Computed values

[DFT (r2SCAN)] Ti3SnS8 (P-4, tetragonal) (remark: doubtful: it includes the strain energy of another functional's geometry): formation energy per atom = -1.04 eV atom⁻¹
[DFT (PBE)] Hf2Mo5N7 (C2/m) (remark: doubtful): formation energy per atom = -0.52 eV atom⁻¹
[DFT (PBEsol)] Pd4Se (P-421c, tetragonal), +0.5% biaxial strain in the (001) plane: electronic density of states near the Fermi level (within about 0.2 eV) = 0.466 states/eV per atom, strain energy = 0.295 meV per atom, half-trace of the in-plane stress tensor (compression negative) = 0.751 GPa
[DFT (PBEsol)] Sm-123 (SmBCO), -1% biaxial strain in the (001) plane: electronic density of states near the Fermi level (within about 0.4 eV) = 0.637 states/eV per atom, spin polarization near the Fermi level = 55.84 %, largest local magnetic moment (spin contribution) = 4.883 Bohr magnetons, strain energy = 2.499 meV per atom, half-trace of the in-plane stress tensor (compression negative) = -3.215 GPa
[PBEsol+D3(BJ)] α-gallium(III) nitride (remark: without LO-TO splitting): top zone-centre optical mode = 694 1/cm [experiment: highest zone-centre phonon = 692 cm⁻¹ (300 K, inelastic x-ray scattering)]
[DFT (PBE)] Ta2N2PCl (Pc, monoclinic): volume = 14.5 A^3/atom
[GFN1-xTB (tight binding)] B20 cobalt monosilicide (P213, cubic): Voigt–Reuss–Hill shear modulus = 73.74 GPa, E_VRH = 196.3 GPa, elastic constant C11 = 315.0 GPa, elastic constant C12 = 133.2 GPa, elastic constant C44 = 64.09 GPa, polycrystalline Poisson's ratio ν (Hill average) = 0.331 [experiment: C11 = 354.3 GPa (single crystal, 6.5 K, sound velocities), C12 = 131.3 GPa (single crystal, 300 K), C44 = 118.5 GPa (single crystal, 6.5 K, sound velocities)]
[DFT (PBEsol)] Ge2ZrTiO6 (R3m, rhombohedral), -2.4% uniaxial strain along [0001]: volume = 12.9 A^3/atom